Simulation summary

HSE06 run on HfRhSi, (100) film, about 13 Å thick finished: E_vac − EF = 2.91 eV
PBEsol run on trigonal ErRb₃P₂O₈ (space group P3̄m1), substitutional Cs impurity at the Rb site (Cs_Rb) (12-fold site), Cs doping level: 16.7% finished: lattice constant a = 5.705 angstrom, unit cell dimension c = 8.011 angstrom, mean dopant–neighbour distance over the 12 closest atoms = 3.345 angstrom, relative change in mean atomic volume = 0.996 %
LDA run on tetragonal Ga₂PtRu (space group P4/mmm) finished: electronic DOS in a window of about ±0.4 eV centered on the Fermi energy = 0.318 states/eV per atom
optB86b-vdW run on monoclinic Ga₃In₂As₄Sb (space group Cm), neutral Cu in an interstitial position (Cuᵢ), 30 atoms per supercell, pure elements as reference (remark: doubtful: it includes the strain energy of another functional's geometry) finished: ΔEf = 1.58 eV
PBEsol run on (0 0 1)-oriented orthorhombic antiperovskite Ba₃SiO surface, d_slab = 7.4 Å finished: EA = 1.63 eV
r2SCAN run on monoclinic NbHf₂ScO₈ (space group C2), substitutional F impurity at the O site (F_O) (4-fold site), 1 out of 16 finished: substitution energy = 0.21 eV
LDA run on Ba2CaPd3Bi4 (space group P-4m2), neutral Pd-on-Bi antisite (site 2 of 3), 30-atom cell, from the pure elements (remark: doubtful: it includes the strain energy of another functional's geometry) finished: ΔEf = 1.42 eV
HSE06 run on tetragonal Au₃PdZr₂ (space group P4mm), neutral Pd-on-Au antisite (Pd_Au) (next to 5 Au and 5 Zr), 24 atoms/cell finished: electronic DOS in a window of about ±0.4 eV centered on the Fermi energy = 0.290 states/eV per atom
PBEsol run on monoclinic SnGe₄Si (space group Cm) finished: lattice constant a = 13.54 angstrom, lattice constant b = 4.096 angstrom, unit cell dimension c = 11.56 angstrom
HISS run on monoclinic MoWSSe₃ (space group P2₁/m), 2D form, 2 monolayers finished: EA = 3.57 eV
rMS-RPBEl run on Pb5SSe3Te (space group I4mm), (100) surface, 8.7 Å film finished: E_vac − E_VBM = 4.46 eV
LDA run on In2Ga3N5 (space group I-4m2) finished: calculated maximum bandgap in the neighbourhood of the Fermi energy = 0.646 eV, calculated HOMO-LUMO gap = 0.646 eV; vs measured: In2Ga3N5 (alloy, P63mc): band gap 2.05 eV (film, optical transmission)